First-principles data

r²SCAN run on monoclinic Ni4Ru2WVSi10 (C2) finished: mean density of states in a window of roughly ±0.4 eV centred on E_F = 0.267 states/eV per atom, ΔH_mix relative to WRuNi2Si5 (Imm2) and VRuNi2Si5 (Imm2) = -5.892 meV per atom
PBEsol run on tetragonal GaTi3N(101) slab (P4/mbm), film 13.5 angstroms in thickness finished: work function Φ = 3.42 eV
PET-OMat-S (machine-learned potential) run on Sc2CuGa2 (P4/mbm), (100) surface, 12.9 Å film finished: γ_surf = 1.38 J m-2
HSE06 run on monoclinic WNbTa2Si8 (P2/m), neutral Ta vacancy defect (site 1 of 2), 24 atoms per supercell finished: mean density of states in a window of roughly ±0.4 eV centred on E_F = 0.256 states/eV per atom
PBEsol run on monoclinic ordered Sn0.4Ge0.6S0.4Se0.6(010) slab (Cm), film 4.0 angstroms in thickness finished: electron affinity = 3.81 eV
LDA run on trigonal Al3PAsSb (P3m1), As-site Se (site 1 of 2), 1 out of 8 (remark: doubtful: it includes the strain energy of another functional's geometry) finished: substitution energy = 0.15 eV
r²SCAN run on ZnHgSSe (Cc) finished: effective mass of electrons = 0.08 m0
PBEsol run on orthorhombic AlPt3Fe2 (Cmmm), neutral Al vacancy defect, 36-atom simulation cell, with respect to the elemental phases finished: formation energy E_f = 2.51 eV
BEEF-vdW run on ZrSeTe, neutral Te vacancy defect in a sheet, 48 atoms per supercell (remark: doubtful) finished: work function Φ = 5.01 eV
PBEsol run on rhombohedral AuY15O24 (R-3) finished: maximum local spin moment = 0.828 Bohr magnetons
r²SCAN run on V2MgO2F8, sheet finished: E_vac − E_VBM = 10.24 eV
TM run on wurtz-stannite CdAg2GeS4, Ag-site Fe, 1 out of 8 finished: calculated widest gap in the density of states around E_F = 0.341 eV, calculated E_gap (HOMO-LUMO) = 0.000 eV; vs experiment: undoped CdAg2GeS4 (Pna21): band gap 2.32 eV (UV/vis/NIR diffuse reflectance)